Calculated properties

Task: estimate the r²SCAN result for ordered Ba1.5Ca0.5GeO4 [P-3m1].
Answer: computed max. energy gap near E_F 4.997 eV and computed HOMO-LUMO energy gap ΔE_HL 4.997 eV

Q: What does HSE06 give for a neutral native selenium interstitial (Se_i) in ordered CdS0.2Se0.8 [I-4] (30-atom cell)?
A: The computed max. energy gap near E_F is 1.355 eV and the computed HOMO-LUMO energy gap ΔE_HL is 1.355 eV.

Experimentally, Zn2SiO4 (willemite, R-3) has a band gap of 5.4 eV.
Task: estimate the HSE06 result for Zn2SiO4 phase II.
Answer: computed max. energy gap near E_F 4.665 eV and computed HOMO-LUMO energy gap ΔE_HL 4.665 eV

Task: estimate the HSE12 result for substitutional oxygen on the fluorine site (O_F) (next to 2 Li and 2 Mn) in Li2MnF5 [P-1] (1 in 20).
Answer: computed max. energy gap near E_F 4.255 eV, computed HOMO-LUMO energy gap ΔE_HL 4.255 eV, cell spin magnetic moment 1 μB and largest local spin magnetic moment μ_spin 3.483 μB

Task: estimate the HSEsol result for a neutral Pt-on-Se antisite (next to 2 Pt and 1 Te) in a sheet of PtTeSe4 (36-atom cell).
Answer: computed max. energy gap near E_F 0.880 eV and computed HOMO-LUMO energy gap ΔE_HL 0.880 eV

Task: estimate the HSE06 result for a neutral vacant selenium site (Va_Se) in Sr4GeSeI2 [P2/m] (32-atom cell).
Answer: computed max. energy gap near E_F 0.737 eV and computed HOMO-LUMO energy gap ΔE_HL 0.737 eV

Q: What does HSE06 give for a neutral native iodine interstitial (I_i) in Ra2AsI [R-3m] (28-atom cell)?
A: The computed max. energy gap near E_F is 1.058 eV, the computed HOMO-LUMO energy gap ΔE_HL is 0.983 eV and the cell spin magnetic moment is 1 μB.

Q: What does r²SCAN give for InGa4Al2N7 [Cm]?
A: The computed max. energy gap near E_F is 1.416 eV and the computed HOMO-LUMO energy gap ΔE_HL is 1.416 eV.

As measured, undoped MgTiO3 (R-3) has a band gap of 3.7 eV (298 K).
Task: estimate the DD-r²SCANH result for substitutional scandium on the titanium site (Sc_Ti) in LiNbO3-type MgTiO3 [R3c] (1 in 8).
Answer: computed max. energy gap near E_F 4.911 eV, computed HOMO-LUMO energy gap ΔE_HL 0.000 eV, cell spin magnetic moment 1 μB and largest local spin magnetic moment μ_spin 0.183 μB

In experiments on undoped CdS (wurtzite, P63mc), the band gap is 2.5 eV (bulk).
Task: estimate the revM06 result for a neutral S vacancy (site 4 of 4) in CdS [R3m] (32-atom cell).
Answer: computed max. energy gap near E_F 3.333 eV and computed HOMO-LUMO energy gap ΔE_HL 3.333 eV

Q: What does HSE06 give for substitutional nitrogen on the oxygen site (N_O) (next to 2 Cu) in YCuO3 [Pbcm] (1 in 24)?
A: The computed max. energy gap near E_F is 2.159 eV, the computed HOMO-LUMO energy gap ΔE_HL is 2.159 eV, the cell spin magnetic moment is 1 μB and the largest local spin magnetic moment μ_spin is 0.788 μB.

As measured, Mo3Te4 (R-3) has a band gap of 0 eV (hR15, a metal, no gap).
Q: What does HSE06 give for Mo3Te4 [R-3]?
A: The computed max. energy gap near E_F is 0.966 eV.

Q: What does PBEsol give for a neutral B-on-Ga antisite in GaAl2BAs4 [Pmm2] (64-atom cell)?
A: The computed max. energy gap near E_F is 0.586 eV and the computed HOMO-LUMO energy gap ΔE_HL is 0.586 eV.

Q: What does TPSSh give for substitutional cesium on the rubidium site (Cs_Rb) in RbICl [P-1] (1 in 10)?
A: The computed max. energy gap near E_F is 2.836 eV and the computed HOMO-LUMO energy gap ΔE_HL is 2.836 eV.

Task: estimate the HSE06 result for a neutral Ba vacancy (5-fold site) in Ba2OFAt [C2/m] (30-atom cell).
Answer: computed max. energy gap near E_F 2.925 eV, computed HOMO-LUMO energy gap ΔE_HL 0.509 eV, cell spin magnetic moment 2 μB and largest local spin magnetic moment μ_spin 0.877 μB

Experiment gives undoped ZrS3 (monoclinic, P21/m) an optical gap of 2.17 eV (single crystal, optical transmission).
Task: estimate the HSE06+D3(BJ) result for Sn substituting for Zr in ZrS3 [P21/m] (1 in 8).
Answer: computed max. energy gap near E_F 1.604 eV and computed HOMO-LUMO energy gap ΔE_HL 1.604 eV

Task: estimate the RS-DDH result for NaZnAsO4 [I-4].
Answer: computed max. energy gap near E_F 6.451 eV and computed HOMO-LUMO energy gap ΔE_HL 6.451 eV

Task: estimate the DD-r²SCANH result for a neutral interstitial hydrogen atom (H_i) in InCrO3 [R-3] (40-atom cell).
Answer: computed max. energy gap near E_F 1.165 eV, computed HOMO-LUMO energy gap ΔE_HL 1.120 eV, cell spin magnetic moment 25 μB and largest local spin magnetic moment μ_spin 3.664 μB

Q: What does RS-DDH give for ordered Mg0.5Hg0.5S [Pmc21]?
A: The computed max. energy gap near E_F is 2.307 eV and the computed HOMO-LUMO energy gap ΔE_HL is 2.307 eV.

Q: What does HSE06 give for a neutral vacant oxygen site (Va_O) (2-fold site) in NaInGe2O6 pyroxene (40-atom cell)?
A: The computed max. energy gap near E_F is 4.026 eV and the computed HOMO-LUMO energy gap ΔE_HL is 4.026 eV.

Q: What does r²SCAN give for substitutional tin on the indium site (Sn_In) in ordered LiInS0.5Te1.5 [C2] (1 in 8)?
A: The computed max. energy gap near E_F is 0.864 eV and the computed HOMO-LUMO energy gap ΔE_HL is 0.000 eV.

When MgZn2O3 (alloy, P63mc) is measured, the band gap is 3.99 eV (film, optical transmission).
Q: What does B1WC give for substitutional manganese on the zinc site (Mn_Zn) (site 2 of 2) in MgZn2O3 [P-3m1] (1 in 16) (remark: doubtful)?
A: The computed max. energy gap near E_F is 1.606 eV.

Q: What does HSE12 give for a neutral vacant phosphorus site (Va_P) (site 1 of 4) in ordered Ga0.2Al0.8P0.8As0.2 [Cm] (30-atom cell) (remark: doubtful: the k-mesh, or the interpolation on it, may be too coarse)?
A: The computed max. energy gap near E_F is 1.743 eV, the cell spin magnetic moment is 0.250 μB and the largest local spin magnetic moment μ_spin is 0.029 μB.

Experimentally, undoped TaNO (C2/m) has an optical gap of 2.15 eV (roughly, at an unstated temperature).
Q: What does LDA give for substitutional germanium on the tantalum site (Ge_Ta) (next to 3 N and 3 O) in gamma-TaNO (1 in 12) (remark: doubtful)?
A: The computed max. energy gap near E_F is 1.645 eV.